Computed values

According to DFT-PBEsol, AuSn2Sb2(001) surface (space group C2/c) (d_slab = 6.5 Å) has a calculated bandgap energy of 0.00 eV.
According to DFT-r2SCAN, WC-type niobium nitride(11-20) surface (d_slab = 13.3 Å) has a calculated bandgap energy of 0.00 eV. When bulk NbN (phase not stated) is measured, the band gap is 0 eV (a metal, no gap).
At the HSE06@PBE level, InAl2P3(100) surface (space group I-4m2) (d_slab = 4.0 Å) shows a calculated bandgap energy of 2.61 eV.
At the DFT (LDA) level, an ultrathin sheet of 1T-PtSSe (N = 2 layers) shows a calculated bandgap energy of 0.25 eV.
According to DFT-r2SCAN, Cs4SnPbCl12 (space group P4/mmm) has a calculated bandgap energy of 1.98 eV.
At the DFT-PBEsol level, H4Pb2CuO4Cl2 (space group P4mm) (remark: doubtful: the gap is so narrow that the bands may be crossed or inverted) shows a calculated bandgap energy of 0.14 eV.
According to HSE06@PBE, the (010) surface plane of scotlandite (lead sulfite) (d_slab = 5.3 Å) has a calculated bandgap energy of 4.38 eV.
According to DFT-PBE, InBP2(11-20) surface (space group P3m1) (d_slab = 7.2 Å) has a calculated bandgap energy of 0.58 eV.
At the DFT-r2SCAN level, CoPd2Ni3(010) surface (space group Amm2) (d_slab = 7.5 Å) shows a calculated bandgap energy of 0.00 eV.
At the DFT-HSE06 level, an ultrathin sheet of germanium monosulfide shows a calculated bandgap energy of 2.44 eV.
According to HSE06@PBE, wurtzite cadmium telluride(10-10) surface (d_slab = 4.0 Å) has a calculated bandgap energy of 2.37 eV. In the lab, CdTe (wurtzite, P63mc) shows a band gap of 1.53 eV (nanostructure, micro-photoluminescence).
At the HSEsol level, a sheet of Sb2Se3 (space group Pnma) (1 layer) shows a calculated bandgap energy of 1.34 eV. Measurements on bulk Sb2Se3 (orthorhombic, Pnma) find a band gap of 1.2 eV (0 K, approximate).
According to DFT-PBEsol, TaV3Nb2N6 (space group P-6) has a calculated bandgap energy of 0.00 eV.
According to HSE06@PBE, theta-alumina(100) surface (space group C2/m) (d_slab = 17.4 Å) has a calculated bandgap energy of 6.05 eV. In the lab, bulk Al2O3 (θ, C2/m) shows a band gap of 7.4 eV.
At the DFT-HSE06 level, rhombohedral barium titanate (space group R3m) shows a calculated bandgap energy of 3.74 eV. When BaTiO3 (P4mm) is measured, the band gap is 3.3 eV (n-type).
At the DFT-PBEsol level, PdNiGeSi(100) surface (space group Pmn21) (d_slab = 5.2 Å) shows a calculated bandgap energy of 0.00 eV.
According to DFT-HSE06, Li2PbO3 (space group C2/c) has a calculated bandgap energy of 2.10 eV.
According to HSE06@PBE, an ultrathin sheet of In2Sb2Se3Te3 (space group Cm) (N = 2 layers) has a calculated bandgap energy of 0.73 eV.
At the HSE06@PBE level, Li4SiGeO6(010) surface (space group Cm) (d_slab = 9.5 Å) shows a calculated bandgap energy of 5.93 eV.
According to DFT-PBE, InAlPSb(11-20) surface (space group R3m) (d_slab = 6.4 Å) has a calculated bandgap energy of 0.20 eV.
At the DFT-HSE06 level, In2PSb (space group Cm) (remark: doubtful: the step to a band edge, which was taken from another method's bands, may not hold here) shows a calculated bandgap energy of 0.00 eV.
At the DFT-PBEsol level, RuIrSi4(11-20) surface (space group R-3m) (d_slab = 7.6 Å) shows a calculated bandgap energy of 0.00 eV.
According to rVV10, rock-salt ZrC (space group Fm-3m) has a calculated bandgap energy of 0.00 eV.
At the HSE06@PBE level, rutile-type silica(110) surface (d_slab = 15.0 Å) shows a calculated bandgap energy of 5.84 eV. As measured, bulk SiO2 (P42/mnm) has an optical gap of 8.75 eV (single crystal, 290 K, optical absorption threshold).
According to RPBE, Ti3SeS2(010) surface (space group Cm) (d_slab = 6.5 Å) (remark: doubtful: so small a gap may close between the k-points) has a calculated bandgap energy of 0.02 eV.
At the DFT (LDA) level, AlGa3Te2Se2 (space group Cm) shows a calculated bandgap energy of 0.39 eV.
According to DFT-PBE, Bi2Sb2STe5(010) surface (space group Cm) (d_slab = 8.5 Å) has a calculated bandgap energy of 0.77 eV.
According to HSE06@PBE, an ultrathin sheet of Ge2SSe (space group Pmc21) (1L) has a calculated bandgap energy of 1.83 eV. In the lab, bulk Ge2SSe (alloy, Pnma) shows a band gap of 1.38 eV (polarised absorption and photoreflectance).
According to HSE06@PBE, the (100) surface of HfO2 (space group Pca21) (5.3 Å film) has a calculated bandgap energy of 5.91 eV. Experiment gives bulk HfO2 (phase not stated) a band gap of 5.8 eV.
According to WC, B1 magnesium oxide has a calculated bandgap energy of 4.78 eV. Experiment gives it a band gap of 7.8 eV.
At the DFT-PBEsol level, magnesium germanium nitride(11-20) surface (space group P3m1) (d_slab = 9.6 Å) shows a calculated bandgap energy of 0.84 eV. Measurements on MgGeN2 (Pna21) find a band gap of 4.28 eV (film, optical transmittance).
According to HSE06@PBE, an ultrathin sheet of InGaS2 (space group R3m) (N = 4 layers) has a calculated bandgap energy of 1.54 eV.